HSE06 predicts that Ru3W5 (P-4m2, #115) has a V/N of 15 Å³ per atom.

r2SCAN predicts that Hf7TiN4 (Imm2) has a V/N of 15 Å³ per atom.

r2SCAN gives CuO3Sr2 (Immm, #71) a V/N of 14 Å³ per atom. Experimentally, it has a volume of 14.54 Å³/atom (diffraction).

r2SCAN predicts that Ca4TaNbAs6 (C2) has a V/N of 28 Å³ per atom.

LDA predicts that wurtzite CdTe (P63mc, #186) (ε_[0001] = -0.5%, uniaxial) has a V/N of 33 Å³ per atom. In experiments on unstrained CdTe (F-43m), the volume is 34.01 Å³/atom (diffraction).

r²SCAN+D3(BJ) predicts that AlCNb2 (R-3m, #166) has a V/N of 15 Å³ per atom.

r2SCAN predicts that GeMg2O6Sn (C2/m, #12) has a V/N of 10 Å³ per atom.

PBEsol gives Al2GaZr (I4/mmm, #139) (under 15 GPa pressure) a V/N of 15 Å³ per atom.

PBEsol gives Al3Ru6TaZr2 (Cmmm, #65) a V/N of 15 Å³ per atom.

HSE06 predicts that γ-Ge3N4 (Fd-3m) has a V/N of 10 Å³ per atom.

HISS predicts that Sc2AgC (R-3m) (remark: doubtful: it relaxed to a cell whose proportions differ from the given one's by over 8%) has a V/N of 18 Å³ per atom.

MACE-MPA-0 (machine-learned potential) predicts that Pt4Ru2Sc3Zr3 (I4/mmm, #139) has a V/N of 18 Å³ per atom.